First-principles data

## ordered SnS₀.₅Se₁.₅ in #164, at 0.5 GPa
PBE+D3 results
hole mass (harmonic mean over directions): 1.092 m_e

## Rb2PbCl6 in Fm-3m
BLYP results
energy of formation: -1.48 eV/atom
observed: formation enthalpy -1293 kJ/mol (single crystal, 298 K)

## Al₂GaIn₃N₆ in #8, +1.2% biaxial strain in the (001) plane
MACE-MPA-0 (machine-learned potential) results
energy relative to the unstrained cell: 2.670 meV/atom
mean in-plane stress, positive in tension: 2.657 GPa

## wurtzite GaN in P63mc, -0.75% biaxial strain in the (0001) plane
GGA-PBEsol results
lowest optical phonon at the zone centre (negative if imaginary): 136.1 cm⁻¹
mean electronic relative permittivity: 5.787
long-wavelength refractive index (mean over directions): 2.406
observed: unstrained GaN (wurtzite, P63mc): electronic permittivity 5.4, refractive index 2.5 (298 K, near band gap energy)

## RuCo11 in Pmm2, -1% biaxial strain in the (001) plane
GGA-PBE results
density of states within about 0.4 eV of the Fermi level: 1.090 states/eV per atom
spin polarisation near the Fermi level: -34.14 %
largest spin moment on one atom: 1.708 μB
energy relative to the unstrained cell: 2.704 meV/atom
mean in-plane stress, positive in tension: -3.944 GPa

## ZnCdMg₄As₄ in #6
PBEsol+D3 results
theoretical smallest direct gap: 0.498 eV

## TiSiO4 in F-43m, started as F-43m
GW (G0W0@LDA) results
theoretical band gap: 7.25 eV

## B2 AlIr in Pm-3m
GGA-PBEsol results
remark: doubtful
density of states within about 0.2 eV of the Fermi level: 0.264 states/eV per atom

## IrNi3GeSi3 in Pm
PET-MAD-S 1.6 (machine-learned potential) results
volume: 12.9 Å³/atom

## BN in #42
LDA results
energy of formation: -1.53 eV/atom
observed: BN (hexagonal, P63/mmc): formation enthalpy -254.4 kJ/mol (298 K)

## VTiHf₂O₈ in #8, -2.25% uniaxial strain along [001], other dimensions held
GGA-PBEsol results
remark: doubtful
hole mass (harmonic mean over directions): 5.518 m_e

## hexagonal diamond Si in P63/mmc
GFN1-xTB (tight binding) results
shear modulus (Hill average): 44.65 GPa
Young's modulus (Hill average): 113.5 GPa
elastic constant C11: 150.3 GPa
elastic constant C12: 53.75 GPa
elastic constant C13: 41.74 GPa
elastic constant C33: 170.9 GPa
observed: Si (Fd-3m): shear modulus 65.97 GPa (298 K), Young's modulus 160 GPa (298 K)

## CdK₂SiSe₄ in #82, +1.5% uniaxial strain along [110]
PET-OMAD-S (machine-learned potential) results
lowest optical phonon at the zone centre (negative if imaginary): 23.63 cm⁻¹

## ordered Hf₀.₅Ti₀.₅N in #160
r2SCAN+rVV10 results
density of states within about 0.2 eV of the Fermi level: 0.344 states/eV per atom
mean Fermi velocity: 5.219 10⁵ m/s

## Hg₂BaAs₂ in #139, +2.4% uniaxial strain along [110], other dimensions held
LAK results
theoretical band gap: 0.00 eV

## ordered Ta₀.₅Nb₁.₅Se₃ in #6, +1% biaxial strain in the (001) plane
GGA-PBEsol results
density of states within about 0.2 eV of the Fermi level: 0.435 states/eV per atom
energy relative to the unstrained cell: 1.587 meV/atom
mean in-plane stress, positive in tension: 1.460 GPa

## CdPbS₂ in #140, at 4.5 GPa
SevenNet-0 (machine-learned potential) results
volume: 21.7 Å³/atom

## ordered MgS₀.₅Te₀.₅ in #123, at 2 GPa
HSE06@PBE results
theoretical smallest direct gap: 2.091 eV

## rutile VO₂ in #136
GGA-PBE results
net moment: 0.33 μB/atom

## Sn₃Ge₂Si₉ in #160
PET-OMat-S (machine-learned potential) results
volume: 23.7 Å³/atom

## 4H-Ge
GGA-PBEsol results
lattice constant a: 4.007 Å
lattice constant c: 13.14 Å
density: 5.283 g/cm³
mean distance to the nearest neighbour: 2.452 Å
observed: a = 3.99, c = 13.107 Å (4-layer polytype, powder X-ray diffraction refinement); Ge (diamond structure, Fd-3m): density 5.4 g/cm³

## SnCsI₂Br in #123, +2.4% biaxial strain in the (001) plane
GGA-PBE results
mean in-plane stress, positive in tension: 0.846 GPa

## WMoS2Se2 in Pm
HSE06 results
theoretical band gap: 1.21 eV
observed: WMoS2Se2 (alloy, P63/mmc): optical gap 1.74 eV (nanostructure, UV-Vis absorbance)

## W2MoS3Se3 in Cm, -0.8% biaxial strain in the (001) plane
PBE+D3(BJ) results
energy relative to the unstrained cell: 1.328 meV/atom
mean in-plane stress, positive in tension: -1.250 GPa